Computed values

With r²SCAN, we obtain for Mn2HfTeO8 (Cmmm) (no spin) a volume of 11 Å³ per atom. With r²SCAN, we obtain for C4 Mo1 Nb2 Ta1 (#1) (ordered, space group P1) a volume of 11 Å³ per atom. Calculations on Al1 Cd4 O7 Sc1 (#194) with r²SCAN yield a hole mass (harmonic mean over directions) of 4.353 m_e. Calculations on In4P (P-3m1) with PET-MAD-S 1.6 (machine-learned potential) yield a volume of 25 Å³ per atom. Calculations on Ca2ZnO2I2 (C2/m) with HSE06 yield an onset of strong absorption (10 per μm) of 5.062 eV, a reflectance at 589 nm of 12.24 %, a refractive index at 589 nm of 2.076, an extinction coefficient at 589 nm of 0.000, a refractive index at 193 nm of 2.727 and an extinction coefficient at 193 nm of 1.289. Calculations on Cd1 Ga4 Sb4 Se1 (#160) with WC (remark: doubtful: it includes the strain energy of another functional's geometry) yield a formation energy of -0.2 eV per atom. Calculations on CaF2 (calcium fluoride) (#225) (under uniaxial strain of +1% in the [111] direction, other dimensions fixed) with PBEsol yield a hole mass (harmonic mean over directions) of 1.994 m_e, an energy relative to the unstrained cell of 0.532 meV/atom and a uniaxial stress, positive in tension of 1.253 GPa. Calculations on Ba1 Mg2 Si2 Sr1 (#99) (under uniaxial strain of -2.4% in the [100] direction) with r²SCAN yield a density of states within about 0.2 eV of the Fermi level of 0.067 states/eV per atom, an energy relative to the unstrained cell of 4.049 meV/atom and a uniaxial stress, positive in tension of -1.998 GPa. Calculations on Br4 C4 S3 (#2) (2 GPa) with r²SCAN+D3(BJ) yield a hole mass (harmonic mean over directions) of 2.572 m_e. Calculations on PbNb2O6 (lead metaniobate) (#51) (constrained to the BaNb2O6 lattice) with HSE06 yield an onset of strong absorption (10 per μm) of 3.997 eV, a reflectance at 589 nm of 17.49 %, a refractive index at 589 nm of 2.438, an extinction coefficient at 589 nm of 0.000, a refractive index at 193 nm of 2.112 and an extinction coefficient at 193 nm of 1.931. As measured, unstrained PbNb2O6 (changbaiite (trigonal), R3m) has a refractive index of 2.476 (at 589 nm, in the basal plane). Calculations on V3 W2 (#12) with PET-OMat-S (machine-learned potential) yield a lowest optical phonon at the zone centre (negative if imaginary) of 111.0 cm⁻¹. Calculations on Co2CuAl3 (P4/mmm) (+0.75% biaxial strain in the (100) plane) with r²SCAN yield a density of states within about 0.2 eV of the Fermi level of 0.377 states/eV per atom, an energy relative to the unstrained cell of 1.222 meV/atom and a mean in-plane stress, positive in tension of 2.167 GPa. With LAK, we obtain for Al1 Mg2 Pd1 (#123) (under uniaxial strain of -1.2% in the [100] direction) a density of states within about 0.2 eV of the Fermi level of 0.323 states/eV per atom, a mean Fermi velocity of 9.415 10⁵ m/s, an energy relative to the unstrained cell of 0.304 meV/atom and a uniaxial stress, positive in tension of -0.361 GPa. Calculations on Co5 Ir1 Mo2 (#38) (applied [010]–[100] shear of +1.5%) with r²SCAN yield a density of states within about 0.2 eV of the Fermi level of 0.577 states/eV per atom, a spin polarisation near the Fermi level of 17.06 %, a largest spin moment on one atom of 1.144 μB, an energy relative to the unstrained cell of 0.932 meV/atom and a shear stress of 1.641 GPa. With HSE06, we obtain for Hf1 Nb1 Te4 (#164) (remark: doubtful: it includes the strain energy of another functional's geometry) a formation energy of -0.7 eV per atom. Calculations on Ga1 In1 N6 Y4 (#12) with PET-OMat-S (machine-learned potential) (remark: without LO-TO splitting) yield a highest zone-center phonon of 565 cm⁻¹. With HSE06, we obtain for Al3 Cu1 Ni1 Pt1 (#25) (5 GPa) a theoretical band gap of 0.0 eV. Calculations on Ga1 In4 N5 (#82) with GFN1-xTB (tight binding) yield a volume of 16 Å³ per atom. With r²SCAN+D4, we obtain for Sr3Bi2S4Te2 (R-3m) a volume of 30 Å³ per atom. With r²SCAN+D3(BJ), we obtain for Ti6P3Se4S2 (C2/m) a formation energy of -1.4 eV per atom. Calculations on Ga1 O1 Sc3 (#47) with HISS yield a theoretical band gap of 0.0 eV. Calculations on Ni2 Si6 Ti1 (#164) with MACE-MPA-0 (machine-learned potential) yield a shear modulus (Hill average) of 59.82 GPa, a Young's modulus (Hill average) of 155.9 GPa, an elastic constant C11 of 201.6 GPa, an elastic constant C12 of 99.28 GPa, an elastic constant C13 of 87.10 GPa and an elastic constant C33 of 239.7 GPa. Calculations on Mo13 Zr3 (#38) with r²SCAN+SOC yield a density of states within about 0.4 eV of the Fermi level of 0.635 states/eV per atom. Calculations on TiNbSi2As2 (P4mm) with PET-OMAD-S (machine-learned potential) yield a shear modulus (Hill average) of 91.99 GPa, a Young's modulus (Hill average) of 225.7 GPa, an elastic constant C11 of 237.8 GPa, an elastic constant C12 of 97.01 GPa, an elastic constant C13 of 77.95 GPa and an elastic constant C33 of 257.5 GPa. Calculations on Ge1 In2 Te4 (#119) with PBEsol yield a volume of 29 Å³ per atom. With r²SCAN, we obtain for rock-salt InAs (Fm-3m) (at 1 GPa) a volume of 23 Å³ per atom. Experiment gives InAs (F-43m) at ambient pressure a volume of 27.79 Å³/atom (diffraction). Calculations on Zr4PSe5 (C2/m) with PBEsol yield a bulk modulus of 68 GPa. With mBEEF, we obtain for Pb2 S1 Se2 Sn1 (#164) a volume of 28 Å³ per atom. With AM05, we obtain for Co4PtAl3 (P4mm) (remark: doubtful: it includes the strain energy of another functional's geometry) a formation energy of -0.3 eV per atom. With HISS+SOC, we obtain for Ca2 Ga1 Pt2 (#71) a volume of 21 Å³ per atom. Calculations on Al1 Ga1 N2 (#12) with PBEsol yield an electron effective mass of 0.32 electron masses. With PET-OMat-S+D3(BJ) (machine-learned potential), we obtain for BaMn2O8 (P-3m1) (remark: without LO-TO splitting) a highest zone-center phonon of 976 cm⁻¹.